| Formula | Space group | Case | measured | Method | Remark | Result |
|---|---|---|---|---|---|---|
| InGa<sub>2</sub>P<sub>3</sub> | P3m1 | Ge<sub>Ga</sub> (site 1 of 2), 1 in 8 | - | B3LYP | - | calculated energy of the lowest unoccupied state relative to the highest occupied state 0.000 eV |
| ordered Zn<sub>0.25</sub>Cd<sub>0.75</sub>Te | P-43m | Li<sub>i</sub><sup>×</sup>, 32-atom cell, from the pure elements | - | DFT-LDA | doubtful | energy of formation -0.14 eV |
| Cu<sub>5</sub>Ni | C2/m | - | - | SevenNet-l3i5 (machine-learned potential) | - | V/N 11.6 Å3/atom |
| Ti<sub>2</sub>FeS<sub>4</sub>(001) | C2/m | 5.1 Å film | - | AM05 | doubtful | WF 5.00 eV |
| Nb<sub>2</sub>YLaO<sub>8</sub> | C2 | Nb<sub>i</sub><sup>×</sup>, 24-atom cell | - | DFT (PBE) | - | total spin magnetic moment of the cell 1 μ_B; maximum local spin moment 0.343 μ_B |
| SnCs<sub>2</sub>Br<sub>2</sub>I<sub>4</sub>(110) | Imm2 | 6.9 Å film | - | RPBE | - | ionization potential (IP) 5.76 eV |
| HfTi3 | P4/mmm | (110) surface, 10.6 Å film | - | DFT (PBE) | - | density of states within about 0.2 eV of the Fermi energy 1.942 states/eV per atom |
| MoW<sub>2</sub>S<sub>3</sub>Se<sub>3</sub> | - | nanosheet | - | DFT (r2SCAN) | doubtful | electron affinity (EA) 3.63 eV |
| CaF2-type Ga<sub>2</sub>Pt | - | Co<sub>Pt</sub>, 1 in 8 | - | DFT (PBEsol) | doubtful | density of states within about 0.4 eV of the Fermi energy 0.452 states/eV per atom |
| ordered SrZr<sub>0.5</sub>Ti<sub>0.5</sub>O<sub>3</sub> | I4/m | - | - | PBEsol0 | - | calculated largest E<sub>g</sub> near the Fermi energy 4.970 eV; calculated energy of the lowest unoccupied state relative to the highest occupied state 4.970 eV |
| ordered NaTa<sub>0.5</sub>Nb<sub>0.5</sub>O<sub>3</sub>(11-20) | R-3 | 5.5 Å film | - | DFT (PBE) | - | electron affinity (EA) 2.46 eV |
| ordered In<sub>0.4</sub>Al<sub>0.6</sub>P<sub>0.2</sub>As<sub>0.8</sub> | Imm2 | - | - | DFT (PBEsol) | - | harmonic mean of the directional hole effective masses 0.168 m0; G<sub>Hill</sub> 34.59 GPa; Hill Young's modulus E<sub>H</sub> 88.77 GPa |
| TiPBr | P3m1 | - | - | r2SCAN+D3(BJ) | - | calculated band gap 1.39 eV |
| In<sub>5</sub>AlN<sub>6</sub>(10-10) | P31m | 15.8 Å film | - | HSE06@PBE | - | electron affinity (EA) 4.78 eV |
| ordered Mg<sub>0.5</sub>Cd<sub>0.5</sub>Se | P3m1 | - | - | PBE0@PBE | - | calculated band gap 2.79 eV |
| GeCSi<sub>10</sub> | Cm | - | - | DFT (r2SCAN) | - | transverse elastic wave velocity in the polycrystal 5.194 km/s; θ<sub>D</sub> from the mean sound velocity 645.0 K |
| silver indium ditelluride | I-42d | - | bulk modulus 34.01 GPa (powder) | DFT-LDA | - | incompressibility 53 GPa |
| Sb<sub>2</sub>SeTe<sub>2</sub> | R3m | nanosheet, 2 layers | bulk Sb2SeTe2 (R-3m): band gap 0.34 eV (296 K, optical transmission) | DFT-LDA | - | calculated band gap 0.32 eV |
| LaSi<sub>2</sub>NbO<sub>8</sub>(100) | I-4m2 | 10.4 Å film | - | PBE0@PBE | - | electron affinity (EA) 3.50 eV |
| MoW<sub>2</sub>Ge<sub>2</sub>Si<sub>4</sub> | Imm2 | - | - | DFT (PBE) | doubtful | density of states within about 0.2 eV of the Fermi energy 0.131 states/eV per atom |
| ordered In<sub>0.5</sub>Ga<sub>0.5</sub>S | R3m | nanosheet, 3 layers | - | revPBE+D3(BJ) | - | electron band mass 0.22 m0 |
| VTaS<sub>5</sub> | Pmm2 | nanosheet, 1 layer | - | r2SCAN+D3(BJ) | - | cleaving energy 0.25 J m-2 |
| Heusler AlAu<sub>2</sub>Mn | - | - | - | MACE-MPA-0 (machine-learned potential) | - | ΔE<sub>f</sub> -0.26 eV per atom |
| Sc<sub>3</sub>ZrB<sub>2</sub>C<sub>4</sub> | Amm2 | - | - | DFT (r2SCAN) | - | mean interatomic distance between zirconium and its 5 nearest neighbouring atoms 2.333 Å |
| Al<sub>4</sub>B<sub>2</sub>O | Cm | - | - | WC | doubtful: it includes the strain energy of another functional's geometry | energy of mixing ΔE<sub>mix</sub> (reference states: B<sub>6</sub>O and Al<sub>6</sub>O, both in space group R-3m) 223.8 meV/atom |
| ordered Sr<sub>0.5</sub>Ca<sub>0.5</sub>Zr<sub>0.5</sub>Ti<sub>0.5</sub>O<sub>3</sub> | I-4 | - | - | DFT-LDA | - | V/N 12.0 Å3/atom |
| M'-type yttrium orthotantalate(010) | - | 5.5 Å film | - | DFT (PBE) | - | electron affinity (EA) 2.93 eV |
| Pt2S2TeSe | - | sheet | - | DFT (PBE) | doubtful | electron affinity (EA) 5.06 eV |
| tantalum digermanide | P3<sub>2</sub>12 | V<sub>Ge</sub><sup>×</sup>, 27-atom cell, Ge-rich | - | PET-MAD-S 1.6 (machine-learned potential) | - | energy of formation 0.84 eV |
| Cd<sub>2</sub>BeSSe<sub>2</sub>(010) | Imm2 | 12.3 Å film | - | PET-OMat-S (machine-learned potential) | - | surface formation energy 0.31 J m-2 |
| Al<sub>2</sub>Ga<sub>4</sub>As<sub>5</sub>N | Pm | Hg<sub>Ga</sub> (site 2 of 4), 1 in 8 | - | DFT (r2SCAN) | - | energy of substitution 1.95 eV |
| BiAlNiPd | Pmn2<sub>1</sub> | - | - | MACE-MPA-0 (machine-learned potential) | - | ΔE<sub>f</sub> -0.36 eV per atom |